DFT results

## GaFe₃Ge₂ (P6/mmm, hexagonal)
DFT (r2SCAN) results
density: 7.29 g/cm³
energy above competing phases: 1 meV/atom
cohesive energy: 4.18 eV/atom
states at Fermi level: 0.30 per eV per atom

## NiCo (Fd3̄m, cubic), (100) face
DFT (r2SCAN) results
surface energy: 2.55 J/m2

## Sc2Se3 (Fddd)
r2SCAN+rVV10 results
shear modulus: 37 GPa
Young's modulus: 91 GPa

## In₂Te₂S (R3m, rhombohedral)
r2SCAN+rVV10 results
net moment: 0.00 μB/atom

## Mg₂NCl (magnesium nitride chloride) (R3̄m, rhombohedral), compare: mixture
LDA against the same mixture relaxed again results
energy in LDA above the mixture of its competing phases: -20 meV per atom

## ZnSn(BO3)2 (R-3), (10-14) surface
DFT (r2SCAN) results
surface energy: 0.97 J/m2

## Ga₂SrTe₄ (Cccm, orthorhombic)
hybrid DFT (HSE06) results
calculated band gap: 1.07 eV
measured: Ga2SrTe4 (I4/mcm): band gap = 0.93 eV (powder, 295 K, diffuse reflectance)

## c-Zr3N4 (I-43d)
hybrid DFT (HSE06) results
calculated least direct gap: 1.56 eV
measured: band gap = 1.6 eV (cubic (c-Zr3N4))

## GaGe₂Sb (I4̄2d, tetragonal)
r2SCAN+rVV10 results
density: 5.44 g/cm³
energy above competing phases: 111 meV/atom
cohesive energy: 3.48 eV/atom

## CsCl-type AlSc
DFT (r2SCAN) results
density: 3.12 g/cm³
energy above competing phases: 6 meV/atom
cohesive energy: 4.28 eV/atom
states at Fermi level: 0.36 per eV per atom

## In₃CuSb₂Te₂ (P4̄m2, tetragonal), (001) face
r2SCAN+rVV10 results
surface energy: 0.37 J/m2

## Pd₂Ti₃ (P4/mmm, tetragonal), (110) face
DFT (r2SCAN) results
work function: 4.03 eV

## AlLu₃O₆ (R3̄, rhombohedral), (101̄1) face
DFT-PBEsol results
surface energy: 1.50 J/m2

## NaCuO₂ (sodium cuprate(III)) (C2/m, monoclinic)
DFT (r2SCAN) results
energy of formation: -1.17 eV/atom

## Li3TlCl6 (C2/m)
DFT (r2SCAN) results
shear modulus: 13 GPa
Young's modulus: 33 GPa

## MgVF5 (C2/c)
r2SCAN+U results
energy of formation: -3.44 eV/atom

## Al₈Fe₄Ca (I4/mmm, tetragonal)
DFT (r2SCAN) results
volume: 14.8 Å³/atom

## AlSiCN (Pmn2₁, orthorhombic)
AFQMC on cohesion (with the RPA's size correction) results
cohesive energy by AFQMC: 6.11 eV per atom
share of the cohesive energy that comes from correlation: 33 %

## La2Mn3ZnGe4 (P-4m2)
DFT (r2SCAN) results
density: 6.73 g/cm³
energy above competing phases: -3 meV/atom
cohesive energy: 4.08 eV/atom
states at Fermi level: 0.26 per eV per atom

## LaAu2 (P6/mmm)
DFT (r2SCAN) results
density: 12.14 g/cm³
cohesive energy: 4.48 eV/atom
states at Fermi level: 0.722 per eV per atom

## chalcopyrite copper indium diselenide
DFT (r2SCAN) results
density: 5.68 g/cm³
energy above competing phases: -35 meV/atom
cohesive energy: 3.40 eV/atom
states at Fermi level: 0.00 per eV per atom
measured: density = 5.77 g/cm³ (chalcopyrite), cohesive energy = 3.239 eV per atom (mass spectrometry)

## AlNiCa₂O₅ (Ima2, orthorhombic), (010) face
DFT (r2SCAN) results
surface energy: 1.48 J/m2

## ordered Mg₀.₅Cd₀.₅Se (Pmn2₁, orthorhombic), light: 450, lifetime: 1, gap: G0W0, bands: semilocal
G0W0@r2SCAN, with r2SCAN's spin-orbit correction results
calculated band gap in the cell: 2.80 eV

## CoY₂C (Immm, orthorhombic)
DFT (r2SCAN) results
net moment: 0.00 μB/atom